First-principles data

Formula & Space group & Case & Method & Remark & Mean atomic volume [Å^3/atom] & expt. \\
\hline
alpha-KrF₂ & I4/mmm & - & DFT-LDA & - & 15.8 & - \\
HfSb & P63/mmc & - & r2SCAN meta-GGA & - & 24.2 & - \\
Mn2B & Fddd & +1.5% biaxial strain in the (100) plane & r2SCAN meta-GGA & - & 8.7 & unstrained Mn2B (I4/mcm): volume = 9.29 Å³/atom (diffraction) \\
post-perovskite Fe2O3 & Cmcm & -1.6% biaxial strain in the (001) plane & rigid-ion Morse (force field) & - & 8.8 & unstrained Fe2O3 (R-3c): volume = 10.09 Å³/atom (diffraction) \\
tetragonal Mn₃B & I-42m & - & DFT (PBEsol) & - & 9.0 & - \\
Sr2CaMgCl8 & Cmmm & -1% biaxial strain in the (100) plane & DFT (PBEsol) & - & 28.0 & - \\
BaPdRhGe2 & F222 & F222 order & DFT (PBEsol) & - & 21.0 & - \\
monoclinic Ru₄Rh₃Co & Pm & - & DFT (PBEsol) & - & 13.1 & - \\
monoclinic NiAl₂ & C2/m & +1.5% (100) biaxial strain & EAM (force field) & - & 13.6 & - \\
monoclinic FeCo₂Pt₅Ni₂ & P2/m & - & EAM (force field) & - & 12.8 & - \\
tetragonal B₅PN₂Sb₂ & I-4m2 & - & r2SCAN meta-GGA & - & 11.4 & - \\
TiVS4 & P-3m1 & - & DFT-LDA & doubtful & 16.2 & - \\
monoclinic Sc₃Ti₃P₂As₃Sb & Cm & - & PET-MAD-S 1.6 (machine-learned potential) & - & 19.0 & - \\
rhombohedral Nb₆Zn₇ & R-3m & - & PET-OMat-S (machine-learned potential) & - & 15.9 & - \\
Ruddlesden–Popper Ba₃Hf₂S₇ & I4/mmm & - & PET-OMat-S (machine-learned potential) & - & 26.8 & - \\
Nb6CuAsP & P-6 & +2.4% biaxial strain in the (0001) plane & PET-MAD-S 1.6 (machine-learned potential) & - & 16.9 & - \\
tetragonal Ta₂W₂Cu & I4/mmm & - & r2SCAN meta-GGA & - & 15.9 & - \\
monoclinic CdZn₂HgSe₃Te & Cm & Cm atomic arrangement with 50% mixed pairs & r2SCAN meta-GGA & - & 27.3 & - \\
tetragonal MgNi₆Ga & P4/mmm & - & r2SCAN meta-GGA & - & 11.4 & - \\
InGaSSe & Pmn21 & -2% biaxial strain in the (001) plane & r2SCAN meta-GGA & - & 23.6 & - \\
orthorhombic Mn₅Ga₆ & Immm & - & MACE-MPA-0 (machine-learned potential) & - & 14.4 & - \\
trigonal SrCu₂GeSb₂ & P-3m1 & - & MS-PBEl & - & 22.6 & - \\
rhombohedral CdI₂ & R-3m & - & MACE-MPA-0+D3(BJ) (machine-learned potential) & - & 35.2 & CdI2 (P3m1): volume = 35.47 Å³/atom (diffraction) \\
tetragonal ZnSeO₄ & I4₁/a & +0.75% axial strain in the [100] direction & r2SCAN+D3(BJ) & - & 11.4 & - \\